Simulation summary

Formula & Space group & Theory & Result & experiment \\
\hline
Fe$_{2}$Br$_{3}$Cl$_{3}$ & R32, #155 & r2SCAN+U+rVV10 & magnetic moment per atom 0.00 μB per atom & - \\
Cu$_{4}$Pt$_{5}$Sb & P-1, #2 & r2SCAN & volume per atom 14.3 Å³ per atom & - \\
SnNi$_{6}$Se$_{2}$ & I4mm, #107 & r2SCAN & crystal density 8.37 g/cm^3; energy above the convex hull of competing phases 49 meV/atom; atomization energy per atom 4.22 eV atom⁻¹; D(E$_{F}$) 0.52 per eV per atom & - \\
NbLuBa$_{2}$O$_{6}$ & P2$_{1}$/c, #14 & r2SCAN & crystal density 7.13 g/cm^3; energy above the convex hull of competing phases 176 meV/atom; atomization energy per atom 6.42 eV atom⁻¹ & - \\
CaSrF$_{4}$ & R-3m, #166 & r2SCAN & E$_{form}$ -4.23 eV atom⁻¹ & - \\
Y$_{4}$P$_{3}$ & R-3m, #166 & r2SCAN+rVV10 & magnetic moment per atom 0.00 μB per atom & - \\
Zn2SiSe4 & I-42m & HSEsol & E$_{form}$ -0.71 eV atom⁻¹ & - \\
Y$_{2}$CaSe$_{4}$ & Fd-3m, #227 & PBE & crystal density 4.08 g/cm^3; energy above the convex hull of competing phases 48 meV/atom; atomization energy per atom 4.87 eV atom⁻¹ & Y2CaSe4 (Yb3Se4 type): density = 4.47 g/cm³ (X-ray) \\
FeAgO$_{3}$ & R-3c, #167 & r2SCAN & maximum local magnetic moment 2.84 Bohr magnetons; saturation magnetisation μ_0M_s 0.97 T; abs(P(E$_{F}$)) 64 %; FM stabilisation energy against the most favourable competing order 48 meV per magnetic atom & - \\
Eu2WO2N2 & I4/mmm & r2SCAN+rVV10 & volume per atom 13.7 Å³ per atom & - \\
Ra2HgGe & Fm-3m & r2SCAN+rVV10 & magnetic moment per atom 0.00 μB per atom & - \\
FeGe10 & P-3m1 & r2SCAN & crystal density 5.41 g/cm^3; atomization energy per atom 3.80 eV atom⁻¹; D(E$_{F}$) 0.183 per eV per atom & - \\
antifluorite dipotassium monoxide & - & r2SCAN & volume per atom 21.5 Å³ per atom & volume = 22.22 Å³/atom (diffraction) \\
caesium bismuth bromide (Cs$_{3}$Bi$_{2}$Br$_{9}$) & Cm, #8 & r2SCAN+rVV10 & E$_{form}$ -1.40 eV atom⁻¹ & - \\
Lu$_{3}$YB$_{4}$O$_{12}$ & R3m, #160 & r2SCAN & volume per atom 10.7 Å³ per atom & - \\
Au$_{3}$CsO$_{2}$ & P-3m1, #164 & r2SCAN+rVV10 & shear modulus of elasticity 6 GPa; Young's modulus 15 GPa & - \\
Al$_{3}$BeMn$_{4}$ & P4/mmm, #123 & r2SCAN & E$_{form}$ -0.23 eV atom⁻¹ & - \\
Rb$_{2}$SbBrCl$_{4}$ & P1, #1 & r2SCAN+rVV10 & energy above the convex hull of competing phases 23 meV/atom & - \\
PbMn2O3(CO3) & R3 & HSE06 & electronic band gap at the HSE06 level 1.75 eV & - \\
RbCdAuS2 & Pcca & PBE & magnetic moment per atom 0.00 μB per atom & - \\
In$_{2}$Se$_{2}$S & R-3m, #166 & r2SCAN+rVV10 & calculated E$_{g}$ 0.54 eV & - \\
CuGd$_{2}$Si & Fm-3m, #225 & PBE & magnetic moment per atom 3.69 μB per atom & - \\
CrO3 & R3m & PBE & volume per atom 18.3 Å³ per atom & CrO3 (Ama2): volume = 14.71 Å³/atom (diffraction) \\
PbCdO3 & R-3 & r2SCAN+rVV10 & magnetic moment per atom 0.00 μB per atom & - \\